| Crystal | Symmetry | System | Functional | Result | experiment |
|---|---|---|---|---|---|
| BiPSe<sub>4</sub> | Cm | - | DFT (PBE) | density 4.592 g/cm^3; ⟨d<sub>NN</sub>⟩ 2.468 angstrom; unit-cell parameter a 13.08 angstrom; b-axis length 4.124 angstrom; lattice constant c 8.141 angstrom; β (conventional cell) 113.8 deg | - |
| Cu | Fm-3m | - | DFT (r2SCAN) | density 9.190 g/cm^3; ⟨d<sub>NN</sub>⟩ 2.532 angstrom; unit-cell parameter a 3.581 angstrom; average distance from the Cu site to its 12 nearest neighbors 2.532 angstrom | density = 8.9 g/cm³ (fcc, 298 K), a = 3.61 Å (cubic) |
| SnPb<sub>6</sub>SeTe<sub>6</sub> | R3m | - | DFT (PBE) | density 7.645 g/cm^3; ⟨d<sub>NN</sub>⟩ 3.223 angstrom; unit-cell parameter a 4.590 angstrom; lattice constant c 78.80 angstrom | - |
| Mn<sub>3</sub>Sn | P6<sub>3</sub>/mmc | (0001)-layered antiferromagnetic order | DFT (PBE) | density 8.420 g/cm^3; ⟨d<sub>NN</sub>⟩ 2.561 angstrom | - |
| HfSi2N4 | Pm | - | DFT (PBE) | density 5.582 g/cm^3; ⟨d<sub>NN</sub>⟩ 1.797 angstrom; unit-cell parameter a 7.842 angstrom; b-axis length 3.083 angstrom; lattice constant c 7.863 angstrom; β (conventional cell) 114.5 deg | - |
| Ta<sub>4</sub>InTe<sub>4</sub>Se<sub>4</sub> | F-43m | - | DFT (r2SCAN) | density 8.034 g/cm^3; ⟨d<sub>NN</sub>⟩ 2.609 angstrom; unit-cell parameter a 11.12 angstrom; average distance from the In site to its 4 nearest neighbors 2.703 angstrom | - |
| Nb<sub>2</sub>Te<sub>5</sub> | Cmmm | - | DFT (PBEsol) | density 5.739 g/cm^3; ⟨d<sub>NN</sub>⟩ 2.709 angstrom; unit-cell parameter a 5.378 angstrom; b-axis length 16.13 angstrom; lattice constant c 5.497 angstrom; Te-site bond distance averaged over the first neighbor shell 2.736 angstrom | - |
| TiNbO<sub>4</sub> | P2<sub>1</sub> | - | DFT (PBEsol) | density 5.606 g/cm^3; ⟨d<sub>NN</sub>⟩ 1.993 angstrom; unit-cell parameter a 4.912 angstrom; b-axis length 4.926 angstrom; lattice constant c 5.130 angstrom; β (conventional cell) 102.2 deg | - |
| A15 Mo<sub>3</sub>Ge | - | - | DFT (LDA) | density 10.27 g/cm^3; ⟨d<sub>NN</sub>⟩ 2.514 angstrom; unit-cell parameter a 4.884 angstrom; average distance from the Ge site to its 12 nearest neighbors 2.730 angstrom | density = 9.97 g/cm³ (β-W type, X-ray density), a = 4.933 Å (polycrystal) |
| PdSe | P4<sub>2</sub>/mmc | - | DFT (r2SCAN) | density 7.037 g/cm^3; ⟨d<sub>NN</sub>⟩ 2.450 angstrom; unit-cell parameter a 3.674 angstrom; lattice constant c 6.482 angstrom; average distance from the Pd site to its 4 nearest neighbors 2.450 angstrom | PdSe (P42/m): density = 7.8 g/cm³ |
| Au<sub>3</sub>Ag<sub>2</sub> | P-3m1 | - | DFT (PBEsol) | density 14.01 g/cm^3; ⟨d<sub>NN</sub>⟩ 2.702 angstrom; unit-cell parameter a 4.481 angstrom; lattice constant c 5.499 angstrom; average distance from the Ag site to its 11 nearest neighbors 2.978 angstrom | - |
| In<sub>2</sub>Ga<sub>2</sub>AsBi<sub>3</sub> | R3m | - | DFT (PBE) | density 6.505 g/cm^3; ⟨d<sub>NN</sub>⟩ 2.759 angstrom; unit-cell parameter a 4.587 angstrom; lattice constant c 45.01 angstrom; average distance from the Bi site to its 4 nearest neighbors 2.837 angstrom | - |
| CoSbS | P213 | -1.5% uniaxial strain along [001] | DFT (PBE) | density 7.154 g/cm^3; ⟨d<sub>NN</sub>⟩ 2.372 angstrom; shortest Sb–X distance (X in the first shell) 2.507 angstrom; maximum distance from Sb to its first-shell neighbors 2.536 angstrom; average lateral strain 0.247 % | CoSbS (ullmannite type, P213): density = 7.08 g/cm³ (298 K, high-pressure modification, X-ray density) |
| Fe2Co2Pt3 | I4mm | - | DFT (PBE) | density 14.46 g/cm^3; ⟨d<sub>NN</sub>⟩ 2.567 angstrom; unit-cell parameter a 2.733 angstrom; lattice constant c 25.04 angstrom; average distance from the Pt site to its 12 nearest neighbors 2.736 angstrom | - |
| PtNiCo<sub>2</sub> | C2/m | - | DFT (PBEsol) | density 13.14 g/cm^3; ⟨d<sub>NN</sub>⟩ 2.483 angstrom; unit-cell parameter a 8.436 angstrom; b-axis length 2.593 angstrom; lattice constant c 4.367 angstrom; β (conventional cell) 100.6 deg | - |
| CaMg<sub>2</sub>PBi | P3m1 | - | DFT (PBEsol) | density 4.347 g/cm^3; ⟨d<sub>NN</sub>⟩ 2.754 angstrom; unit-cell parameter a 4.471 angstrom; lattice constant c 7.252 angstrom; average distance from the P site to its 7 nearest neighbors 2.836 angstrom | - |
| ordered InTe<sub>0.25</sub>Se<sub>0.5</sub>S<sub>0.25</sub> | P3m1 | - | PBE+D3(BJ) | density 5.406 g/cm^3; ⟨d<sub>NN</sub>⟩ 2.672 angstrom; unit-cell parameter a 4.057 angstrom; average distance from the In site to its 4 nearest neighbors 2.702 angstrom | - |
| Cu<sub>4</sub>AlVO<sub>6</sub> | F222 | - | DFT (PBE) | density 5.919 g/cm^3; ⟨d<sub>NN</sub>⟩ 2.000 angstrom; unit-cell parameter a 5.790 angstrom; b-axis length 9.657 angstrom; lattice constant c 17.18 angstrom; average distance from the Cu site to its 6 nearest neighbors 2.275 angstrom | - |
| Ti<sub>3</sub>NbSi<sub>2</sub>Ge<sub>2</sub> | Pmmm | - | DFT (r2SCAN) | density 5.834 g/cm^3; ⟨d<sub>NN</sub>⟩ 2.607 angstrom; unit-cell parameter a 3.641 angstrom; b-axis length 4.561 angstrom; lattice constant c 7.505 angstrom; average distance from the Nb site to its 12 nearest neighbors 2.839 angstrom | - |
| WReS2Te2 | P-6m2 | - | PBE+D3(BJ) | density 9.573 g/cm^3; ⟨d<sub>NN</sub>⟩ 2.569 angstrom; unit-cell parameter a 3.242 angstrom; lattice constant c 13.14 angstrom; average distance from the W site to its 6 nearest neighbors 2.428 angstrom | - |
| SmRu3Si2 | P6/mmm | - | DFT (PBEsol) | density 8.817 g/cm^3; ⟨d<sub>NN</sub>⟩ 2.541 angstrom; unit-cell parameter a 5.556 angstrom; lattice constant c 3.591 angstrom; average distance from the Sm site to its 20 nearest neighbors 3.306 angstrom | - |
| B1 PbSe | - | - | DFT (LDA) | density 8.626 g/cm^3; ⟨d<sub>NN</sub>⟩ 3.020 angstrom; unit-cell parameter a 6.040 angstrom; average distance from the Se site to its 6 nearest neighbors 3.020 angstrom | density = 8.26 g/cm³ (rock salt), a = 6.12 Å (cF8) |
| K2TaNbO6 | C2 | - | DFT (r2SCAN) | density 4.695 g/cm^3; ⟨d<sub>NN</sub>⟩ 2.101 angstrom; unit-cell parameter a 5.278 angstrom; b-axis length 9.686 angstrom; lattice constant c 6.302 angstrom; β (conventional cell) 100.3 deg | - |
| Al<sub>2</sub>TaVO<sub>8</sub> | P2 | - | DFT (r2SCAN) | density 5.951 g/cm^3; ⟨d<sub>NN</sub>⟩ 1.843 angstrom; unit-cell parameter a 4.434 angstrom; b-axis length 5.425 angstrom; lattice constant c 4.801 angstrom; β (conventional cell) 90.29 deg | - |
| TiPt<sub>4</sub>Te<sub>6</sub>Se<sub>4</sub> | P3m1 | - | rev-vdW-DF2 | density 8.914 g/cm^3; ⟨d<sub>NN</sub>⟩ 2.656 angstrom; unit-cell parameter a 3.909 angstrom; average distance from the Pt site to its 6 nearest neighbors 2.626 angstrom | - |
| ScB<sub>5</sub>N<sub>6</sub> | P3m1 | - | PBE+D3(BJ) | density 2.410 g/cm^3; ⟨d<sub>NN</sub>⟩ 1.552 angstrom; unit-cell parameter a 2.567 angstrom; lattice constant c 22.10 angstrom; average distance from the Sc site to its 3 nearest neighbors 1.904 angstrom | - |
| VN | P6<sub>3</sub>mc | - | DFT (PBE) | density 5.022 g/cm^3; ⟨d<sub>NN</sub>⟩ 1.868 angstrom; unit-cell parameter a 3.009 angstrom; lattice constant c 5.478 angstrom; shortest V nearest-neighbor distance 1.868 angstrom | VN (NaCl type, Fm-3m): density = 6.102 g/cm³ (X-ray density) |
| KAlSn2O6 | P4/mmm | - | DFT (PBEsol) | density 5.207 g/cm^3; ⟨d<sub>NN</sub>⟩ 2.141 angstrom; unit-cell parameter a 4.000 angstrom; lattice constant c 7.962 angstrom; average distance from the Al site to its 12 nearest neighbors 2.637 angstrom | - |
| SrHfO3 | Imma | - | DFT (PBE) | density 7.504 g/cm^3; ⟨d<sub>NN</sub>⟩ 2.177 angstrom; unit-cell parameter a 5.824 angstrom; b-axis length 8.183 angstrom; lattice constant c 5.834 angstrom; average distance from the Hf site to its 6 nearest neighbors 2.088 angstrom | SrHfO3 (perovskite): density = 7.74 g/cm³ (from unit-cell volume) |
| Ni<sub>2</sub>WSn | Fm-3m | - | DFT (PBEsol) | density 12.58 g/cm^3; ⟨d<sub>NN</sub>⟩ 2.621 angstrom; unit-cell parameter a 6.053 angstrom; average distance from the W site to its 8 nearest neighbors 2.621 angstrom | - |
| AuSbPBr | P3m1 | - | PBE+D3(BJ) | density 7.040 g/cm^3; ⟨d<sub>NN</sub>⟩ 2.499 angstrom; unit-cell parameter a 3.638 angstrom; lattice constant c 17.68 angstrom; Br-site bond distance averaged over the first neighbor shell 2.739 angstrom | - |
| NbSiC<sub>2</sub> | P3m1 | - | DFT (PBEsol) | density 4.950 g/cm^3; ⟨d<sub>NN</sub>⟩ 1.952 angstrom; unit-cell parameter a 3.195 angstrom; lattice constant c 5.503 angstrom; average distance from the Nb site to its 4 nearest neighbors 2.075 angstrom | - |